DFT results

r²SCAN run on sodium tantalum chloride (space group P4_2/mcm) finished: V/N = 27 Å³ per atom [experiment: NaTaCl6 (P21/c): volume 26.33 Å³/atom (diffraction)]
r2SCAN+rVV10 run on K2WO4 (space group C2/m) finished: V/N = 18 Å³ per atom [experiment: volume 18.36 Å³/atom (diffraction)]
r2SCAN+rVV10 run on WTa2Ti (space group Fm-3m) finished: V/N = 17 Å³ per atom
r2SCAN+D4 run on bismuth selenobromide (space group Pnma) finished: V/N = 30 Å³ per atom
r2SCAN+rVV10 run on CuBa2LiTe4 (space group P-4m2) finished: V/N = 30 Å³ per atom
r²SCAN run on LaPbO2Br (space group Cmcm) finished: V/N = 22 Å³ per atom
r2SCAN+rVV10 run on Cu2Ca3NaO6 (space group Cm) finished: V/N = 12 Å³ per atom
r²SCAN run on SrGe2O (space group P6_3mc) finished: V/N = 21 Å³ per atom
r2SCAN+rVV10 run on PtMgTe (space group F-43m) finished: V/N = 21 Å³ per atom
r²SCAN run on KNb2S4 (space group Pmm2) finished: V/N = 23 Å³ per atom
rev-vdW-DF2 run on Sr2SbTe2F3 (space group P4/nmm) finished: V/N = 24 Å³ per atom
r2SCAN+rVV10 run on Zn5Li8Si3 (space group R3m) finished: V/N = 14 Å³ per atom